First-principles data

crystal & space group & case & functional & result & measured \\
\hline
rhombohedral Y(HCO$_2$)$_3$ & R3m, rhombohedral & - & r2SCAN & theoretical bandgap energy 4.56 eV & - \\
θ-TaN & P-6m2, hexagonal & - & PBE & average volume per atom 10.9 Å³ per atom & volume = 10.78 Å³/atom (diffraction) \\
tetragonal CaGeN & P4/nmm, tetragonal & - & r2SCAN & mass density 4.42 g/cm^3; energy above the lowest-energy combination of other phases 31 meV/atom; energy of cohesion 4.36 eV per atom; DOS at the Fermi level 0.17 per eV per atom & - \\
orthorhombic RbDy$_2$CuSe$_4$ & Cmcm, orthorhombic & - & PBE & formation energy -1.50 eV per atom & - \\
tetragonal NaInAl$_2$S$_4$ & P4/mcc, tetragonal & gap: HSE06, wavelength: 589, thickness: 500 & r2SCAN with independent particles and HSE06's gap, at long wavelengths & long-wavelength refractive index (IPA) 2.75; long-wavelength birefringence in the independent-particle approximation 1.006 & - \\
tetragonal Tl$_2$Cd$_2$Te$_3$ & P4$_1$2$_1$2, tetragonal & - & r2SCAN & formation energy -0.42 eV per atom & - \\
Cs5At4Cl & P4/mmm & element: Cl & r2SCAN+rVV10, harmonic & r2SCAN frequency of the lowest optical mode at Γ (negative values denote imaginary frequencies) 12 cm-1; maximum Γ-point phonon frequency ω$_{max}$ (r²SCAN, no non-analytic term correction) 117 cm-1; lowest cell-doubling phonon frequency (r2SCAN, negative if imaginary) 5 cm-1; largest imaginary phonon frequency (r2SCAN, given as negative, 0 if none) 0 cm-1; maximum phonon wavenumber at the r2SCAN level 128 cm-1; ⟨ω$_{ph}$⟩ (r2SCAN) 51 cm-1 & - \\
Cu3Be2B2S7 & C2 & - & PBE & mass density 3.63 g/cm^3; energy above the lowest-energy combination of other phases 3 meV/atom; energy of cohesion 4.24 eV per atom; DOS at the Fermi level 0.45 per eV per atom & - \\
cubic Hg$_3$S$_2$F$_2$ & I2$_1$3, cubic & gap: HSE06 & the Bethe-Salpeter equation (on r2SCAN's bands) & S$_1$ exciton binding energy (BSE) 0.186 eV; first bright exciton energy above S$_1$ 0.000 meV; ΔE$_{ST}$ 27.0 meV & - \\
tetragonal CsSr$_2$Cl$_5$ & I-4m2, tetragonal & - & HSE06 & theoretical bandgap energy 4.83 eV & - \\
rhombohedral Sr$_2$NCl & R-3m, rhombohedral & - & r2SCAN & formation energy -1.68 eV per atom & - \\
cubic LuIr$_3$B & Pm-3m, cubic & - & r2SCAN & mass density 17.50 g/cm^3; energy of cohesion 7.11 eV per atom; DOS at the Fermi level 0.45 per eV per atom & - \\